DFT results

Compound; Symmetry; System; measured; Theory; Result
CsAs2S3; Pmmn; -; -; DFT-r2SCAN; E_f -0.59 eV per atom
Nb7Ir2B10; Cmmm, no. 65; -; -; DFT-r2SCAN; average volume per atom 10.7 Å^3/atom
Na2Ba4O5; R-3m; -; -; G₀W₀@r2SCAN, before the exciton; calculated QP gap Eg (G₀W₀, no e–h interaction) 4.59 eV
SmRu2Si2; Pnma, no. 62; (102) slab; -; DFT-r2SCAN; WF 3.47 eV
Ca9CdSiAs10; P-6, no. 174; -; -; r2SCAN+rVV10; "volumetric mass density 3.53 g cm⁻³; energy above the convex hull of competing phases 462 meV atom⁻¹; cohesive energy (E_coh) 3.40 eV per atom; DOS at EF 0.18 per eV per atom"
beta-HfMo2O8; C2/c, no. 15; -; -; DFT-r2SCAN; compression modulus 107 GPa
perovskite SrSnO3; Pnma, no. 62; -; -; DFT-r2SCAN; magnetization M 0.00 μB per atom
CuZnSc2AlO6; P2/m, no. 10; -; -; DFT-r2SCAN; magnetization M 0.00 μB per atom
BaLa7Zr6N14; R-3, no. 148; -; -; DFT-r2SCAN; calculated electronic band gap 0.00 eV
cinnabar HgTe; -; -; HgTe (F-43m): bulk modulus = 42.3 GPa; r2SCAN+rVV10; compression modulus 27 GPa
Na2MoO4; Fd-3m; -; -; DFT-r2SCAN; "self-trapping energy of the hole polaron 0.64 eV; depth of the hole polaron level 1.60 eV"
Na7Cu2Ag2TlAs4; Cm, no. 8; -; -; r2SCAN+rVV10; E_f -0.38 eV per atom
NaRh2Sn2; P4/mbm, no. 127; -; -; DFT-r2SCAN; compression modulus 122 GPa
SrLa2GeTe2; P-3m1, no. 164; -; -; DFT-HSE06; "calculated smallest valence-to-conduction band separation at the same k-point 0.45 eV; calculated band-gap energy (incl. SOC) 0.14 eV"
Hf21Te8Se6; Imm2, no. 44; -; -; r2SCAN+rVV10; E_f -0.86 eV per atom
Co4(HPO2Cl)(H2PO2)3Cl4·4H2O; P1; -; -; r2SCAN+U+rVV10; compression modulus 17 GPa